Computed values

Task: estimate the DFT (PBE) result for cubic Pt<sub>3</sub>Sb<sub>2</sub>Se<sub>2</sub> (space group I2<sub>1</sub>3, #199).
Answer: calculated E<sub>g</sub> 0.00 eV

Task: estimate the DFT (PBEsol) result for Cu2Al3 (space group Immm) (+0.8% uniaxial strain along [100]).
Answer: lattice parameter a 2.754 Å, b 3.617 Å, unit-cell parameter c 13.90 Å, density ρ 4.991 g/cc, mean nearest-neighbor separation 2.631 Å and shortest Al–neighbor distance in the first coordination shell 2.623 Å

Task: estimate the DFT-LDA result for rhombohedral PbMgS<sub>2</sub> (space group R-3m, #166).
Answer: lowest zone-center optical phonon frequency (negative if imaginary) 94.97 cm^-1

Q: What does DFT (PBEsol) give for orthorhombic MgSiN2 (space group Pna21) (+1% uniaxial strain along [100])?
A: The longest N–neighbour distance in the first coordination sphere is 1.768 Å and the mean lateral strain ε<sub>lat</sub> is -0.264 %.

Q: What does r2SCAN meta-GGA give for tetragonal MnAu<sub>2</sub> (space group I4/mmm, #139) (remark: without LO-TO splitting)?
A: The highest Γ-point phonon frequency is 177 cm^-1.

Task: estimate the r2SCAN meta-GGA result for GaAlO3 (space group R3m).
Answer: effective mass of electrons 0.31 mₑ

Q: What does GLLB-SC give for cubic Si (space group I-43m, #217) (at a pressure of 1 GPa)?
A: The hole effective mass m<sub>h</sub>* harmonically averaged over directions is 0.431 mₑ.
In experiments on Si (phase not stated) at ambient pressure, the hole mass is 0.16 m_e (smallest effective mass).

Task: estimate the r2SCAN meta-GGA result for TaNbVN3 (space group P-6m2) (P-6m2 order with 14% unlike pairs).
Answer: density ρ 10.01 g/cc, mean nearest-neighbor separation 2.162 Å, lattice parameter a 2.891 Å and unit-cell parameter c 16.81 Å

Task: estimate the PET-OMat-S (machine-learned potential) result for tetragonal HfRuTi<sub>2</sub>O<sub>8</sub> (space group P422, #89) (remark: without LO-TO splitting).
Answer: highest Γ-point phonon frequency 694 cm^-1

Task: estimate the DFT (PBEsol) result for orthorhombic Ti<sub>2</sub>VMn<sub>2</sub>Zn<sub>3</sub> (space group Amm2, #38) (+1% isotropic strain within the (001) plane) (remark: doubtful).
Answer: magnetic moment per atom 0.43 μ_B/atom

Q: What does r2SCAN meta-GGA give for rock-salt YSe (at a pressure of 1 GPa)?
A: The density of states N(E) averaged over approximately E<sub>F</sub> ± 0.2 eV is 0.487 states/eV per atom and the average Fermi velocity is 8.669 10⁵ m/s.

Q: What does mBJ give for cubic perovskite KNiF<sub>3</sub> (-2.4% uniaxial deformation along [110]) (remark: doubtful)?
A: The effective mass of electrons is 3.11 mₑ.

Task: estimate the PBE+D4 result for cubic perovskite LaAlO<sub>3</sub> (+2% isotropic strain within the (111) plane).
Answer: mean atomic volume 11.2 Å³/atom
Experiment gives unstrained LaAlO3 (Pm-3m) a volume of 11.11 Å³/atom (diffraction).

Q: What does MS2 give for Re4STe7 (space group P3m1, No. 156) (remark: doubtful: it includes the strain energy of another functional's geometry)?
A: The formation energy from the elements is 0.16 eV/atom.

Task: estimate the revPBE result for orthorhombic TaTiO<sub>4</sub> (space group Cmmm, #65) (in the unit cell of TaNbO<sub>4</sub>).
Answer: density of states N(E) averaged over approximately E<sub>F</sub> ± 0.2 eV 0.438 states/eV per atom, spin polarisation of the electronic states near the Fermi level 51.84 % and max. atomic spin moment m<sub>s</sub> 0.484 Bohr magnetons

Task: estimate the rSCAN result for V3WC4 (space group Pm-3m).
Answer: density of states N(E) averaged over approximately E<sub>F</sub> ± 0.2 eV 0.522 states/eV per atom

Q: What does DFT (PBEsol) give for rhombohedral MnAl<sub>2</sub>TiO<sub>6</sub> (space group R3, #146) (in the unit cell of MnNi<sub>2</sub>TiO<sub>6</sub>)?
A: The calculated E<sub>g</sub> is 0.75 eV.

Q: What does DFT (PBEsol) give for trigonal BeZnSeTe (space group P3m1, #156) (-3% isotropic strain within the (0001) plane)?
A: The effective mass of electrons is 0.50 mₑ.

Task: estimate the PBE+D3(BJ) result for trigonal TaReSe<sub>3</sub>Te (space group P3m1, #156) (at a pressure of 3 GPa).
Answer: calculated E<sub>g</sub> 0.00 eV

Task: estimate the rev-vdW-DF2 result for monoclinic PtBrCl (space group Cc, #9) (+1.5% isotropic strain within the (010) plane).
Answer: lattice parameter a 12.35 Å, b 3.718 Å, unit-cell parameter c 6.932 Å, density ρ 6.687 g/cc, mean nearest-neighbor separation 2.378 Å and shortest Br–neighbor distance in the first coordination shell 2.440 Å

Task: estimate the DFT (PBE) result for Sn7C (space group P-43m) (-4.5% biaxial strain in the (001) plane, other dimensions held).
Answer: density of states N(E) averaged over approximately E<sub>F</sub> ± 0.2 eV 0.304 states/eV per atom, total energy per atom referenced to zero strain 41.65 meV per atom and mean in-plane stress σ<sub>∥</sub> (positive = tensile) -5.391 GPa

Q: What does DFT-LDA give for orthorhombic FePdB<sub>2</sub> (space group Amm2, #38)?
A: The formation energy from the elements is -0.19 eV/atom.

Task: estimate the HSE06 hybrid DFT result for a sheet of CrTe2 (remark: not the ground state).
Answer: magnetic moment per atom 0.97 μ_B/atom

Task: estimate the r2SCAN+D3(BJ) result for orthorhombic In<sub>3</sub>Na<sub>5</sub>O<sub>4</sub> (space group Pmm2, #25) (+1% axial strain along [010] at fixed cross-section) (remark: doubtful).
Answer: density of states N(E) averaged over approximately E<sub>F</sub> ± 0.4 eV 0.118 states/eV per atom

Task: estimate the GW (G₀W₀@PBEsol) result for rhombohedral ZrRuN<sub>2</sub> (space group R-3m, #166) (-3% uniaxial deformation along [11-20]).
Answer: calculated E<sub>g</sub> 0.66 eV

Task: estimate the PBE+D3(BJ) result for orthorhombic SiS2 (space group Ibam) (at 4 GPa).
Answer: effective mass of electrons 0.61 mₑ

Task: estimate the DFT (PBEsol) result for CrN (space group I4/mmm) (+1% biaxial strain in the (001) plane, other dimensions held).
Answer: mean nearest-neighbor separation 2.030 Å, shortest Cr–neighbor distance in the first coordination shell 2.030 Å and longest Cr–neighbour distance in the first coordination sphere 2.060 Å

Q: What does DFT (PBEsol) give for tetragonal LaInScAlO<sub>6</sub> (space group I-4, #82)?
A: The mean atomic volume is 11.4 Å³/atom.

Task: estimate the DFT-LDA result for rhombohedral Mg<sub>2</sub>SnSiO<sub>6</sub> (space group R3, #146) (+3% axial strain along [0001] at fixed cross-section).
Answer: calculated minimum direct band gap 3.465 eV

Task: estimate the DFT-LDA result for rhombohedral LaY (space group R3m, #160) (at a pressure of 4 GPa).
Answer: density ρ 6.671 g/cc, mean nearest-neighbor separation 3.372 Å and shortest interatomic distance involving Y 3.349 Å

Q: What does PET-OMAD-S (machine-learned potential) give for L10 TiGa (space group P4/mmm)?
A: The mean atomic volume is 15.1 Å³/atom.

Q: What does DFT (PBE) give for cubic MgCNi<sub>3</sub> (space group Pm-3m, #221) (-0.8% isotropic strain within the (001) plane)?
A: The density of states N(E) averaged over approximately E<sub>F</sub> ± 0.2 eV is 0.861 states/eV per atom.